Calculated properties

Calculations on KAuO2 [Pmmm] with r2SCAN meta-GGA yield a G of 25 GPa and an E-modulus of 66 GPa.
With r2SCAN meta-GGA, we obtain for tetragonal MnV$_2$B$_2$ [P4/mbm] a G of 232 GPa and an E-modulus of 552 GPa.
With r2SCAN meta-GGA, we obtain for orthorhombic scandium borate (ScBO$_3$) [Cmcm] a G of 64 GPa and an E-modulus of 169 GPa.
Calculations on monoclinic Mn$_4$O$_8$H$_3$ [Cm] with r2SCAN+U yield a G of 81 GPa and an E-modulus of 202 GPa.
With r2SCAN meta-GGA, we obtain for In2SnTe [I-42d] a G of 17 GPa and an E-modulus of 44 GPa.
Calculations on monoclinic GaMn [P2$_1$] with r2SCAN meta-GGA yield a G of 29 GPa and an E-modulus of 77 GPa.
With r2SCAN meta-GGA, we obtain for YPdGe [Pmmn] a G of 52 GPa and an E-modulus of 135 GPa.
With r2SCAN meta-GGA, we obtain for orthorhombic In$_9$Ni$_4$Y$_{11}$ [Cmmm] a G of 37 GPa and an E-modulus of 95 GPa.
Calculations on monoclinic Al$_3$MnN$_4$ [Pm] with r2SCAN meta-GGA yield a G of 92 GPa and an E-modulus of 238 GPa.
Calculations on Sc10Ti13N27 [C2/m] with r2SCAN meta-GGA yield a G of 132 GPa and an E-modulus of 322 GPa.
Calculations on tetragonal In$_3$Cs$_2$ [I4/mmm] with r2SCAN+rVV10 yield a G of 14 GPa and an E-modulus of 34 GPa.
With r2SCAN meta-GGA, we obtain for hexagonal dimanganese boride (Mn$_2$B) [P6$_2$22] a G of 183 GPa and an E-modulus of 429 GPa.
Calculations on orthorhombic silicon nitride (Si$_3$N$_4$) [Pmn2$_1$] with r2SCAN meta-GGA yield a G of 127 GPa and an E-modulus of 312 GPa. When Si3N4 (phase not stated) is measured, the shear modulus is 123 GPa (isotropic average). When Si3N4 (β, P63/m) is measured, the Young's modulus is 310 GPa (ceramic, isotropic polycrystal).
Calculations on rhombohedral V$_6$Ti$_5$O$_{16}$ [R$\bar{3}$m] with r2SCAN+U yield a G of 61 GPa and an E-modulus of 163 GPa.
Calculations on orthorhombic tin monoxide (SnO) [Pmn2$_1$] with r2SCAN+rVV10 yield a G of 15 GPa and an E-modulus of 37 GPa.
With r2SCAN meta-GGA, we obtain for LiCa4B3N6 [Im-3m] a G of 53 GPa and an E-modulus of 132 GPa.
Calculations on tetragonal Mn$_2$MgTe$_3$ [I4/mmm] with r2SCAN+rVV10 yield a G of 16 GPa and an E-modulus of 41 GPa.
With r2SCAN meta-GGA, we obtain for monoclinic thulium(III) sulfide (Tm$_2$S$_3$) [C2/m] a G of 25 GPa and an E-modulus of 68 GPa.
With r2SCAN meta-GGA, we obtain for trigonal U$_2$ZnO$_6$ [P321] a G of 54 GPa and an E-modulus of 143 GPa.
Calculations on tetragonal CuNiFe$_2$ [P4/mmm] with r2SCAN meta-GGA yield a G of 78 GPa and an E-modulus of 205 GPa.
Calculations on zinc-blende lithium fluoride with r2SCAN+rVV10 yield a G of 21 GPa and an E-modulus of 57 GPa. Experiment gives LiF (Fm-3m) a shear modulus of 45 GPa and a Young's modulus of 91 GPa.
With r2SCAN meta-GGA, we obtain for monoclinic Cd$_2$MnLa$_2$P$_4$ [P2$_1$/m] a G of 34 GPa and an E-modulus of 88 GPa.
With r2SCAN meta-GGA, we obtain for pyrochlore Ru$_2$Cd$_2$O$_7$ a G of 90 GPa and an E-modulus of 231 GPa.
With r2SCAN meta-GGA, we obtain for ZrTiCr2Ge2 [I4mm] a G of 79 GPa and an E-modulus of 195 GPa.
With r2SCAN meta-GGA, we obtain for Cm2Zr2O7 [Fd-3m] a G of 92 GPa and an E-modulus of 234 GPa.
Calculations on monoclinic OsFeNa$_2$O$_6$ [P2$_1$/c] with r2SCAN+U yield a G of 77 GPa and an E-modulus of 193 GPa.
Calculations on tetragonal SnFr$_4$Te$_4$ [I$\bar{4}$2m] with r2SCAN+rVV10 yield a G of 3 GPa and an E-modulus of 9 GPa.
With r2SCAN+U, we obtain for Ni4Nb2O9 [Pbcn] a G of 77 GPa and an E-modulus of 201 GPa.
Calculations on hexagonal Al$_2$Fe$_3$Ge [P6$_3$/mmc] with r2SCAN meta-GGA yield a G of 75 GPa and an E-modulus of 192 GPa.
Calculations on orthorhombic silver aluminate (AgAlO$_2$) [Pna2$_1$] with r2SCAN meta-GGA yield a G of 32 GPa and an E-modulus of 88 GPa.
Calculations on PdV2S4 [C2/m] with r2SCAN meta-GGA yield a G of 33 GPa and an E-modulus of 89 GPa.
With DFT (PBEsol), we obtain for hexagonal niobium nitride (NbN) [P$\bar{6}$2m] a G of 177.2 GPa and an E-modulus of 446 GPa. In the lab, NbN (hexagonal epsilon, P63/mmc) shows a shear modulus of 201 GPa (ceramic, 300 K, ultrasonic measurements). In the lab, NbN (hexagonal) shows a Young's modulus of 480 GPa.